Q: What does SCAN give for elpasolite AgBiBr6Cs2?
A: The G_iso is 10.0 GPa, the Young's modulus (isotropic average) is 26.6 GPa, the isotropic Poisson's ratio is 0.329, the elastic tensor component C11 is 43.7 GPa, the elastic tensor component C12 is 17.0 GPa and the elastic tensor component C13 is 17.0 GPa.
When AgBiBr6Cs2 (Fm-3m) is measured, the Young's modulus is 22.6 GPa, the C11 is 44.5 GPa (by inelastic x-ray scattering, on a single crystal) and the C12 is 17.6 GPa (by inelastic x-ray scattering, on a single crystal).

Q: What does r2SCAN+rVV10 give for BFeO4Pb [No. 62]?
A: The G_iso is 37.1 GPa, the Young's modulus (isotropic average) is 95.7 GPa, the isotropic Poisson's ratio is 0.289, the elastic tensor component C11 is 70.7 GPa, the elastic tensor component C12 is 41.3 GPa and the elastic tensor component C13 is 80.2 GPa.

Task: estimate the rVV10 result for AlGdO3 perovskite.
Answer: G_iso 108 GPa, Young's modulus (isotropic average) 272 GPa, isotropic Poisson's ratio 0.255, elastic tensor component C11 275 GPa, elastic tensor component C12 119 GPa and elastic tensor component C13 111 GPa
Experimentally, it has a shear modulus of 120 GPa (perovskite, isotropic aggregate value).

Q: What does optB88-vdW give for AsYb [No. 225]?
A: The G_iso is 31.5 GPa, the Young's modulus (isotropic average) is 80.7 GPa, the isotropic Poisson's ratio is 0.282, the elastic tensor component C11 is 152 GPa, the elastic tensor component C12 is 16.3 GPa and the elastic tensor component C13 is 16.3 GPa.
As measured, it has a C11 of 250.5 GPa (NaCl structure, single crystal, Brillouin scattering) and a C12 of 147.8 GPa (NaCl structure, single crystal, Brillouin scattering).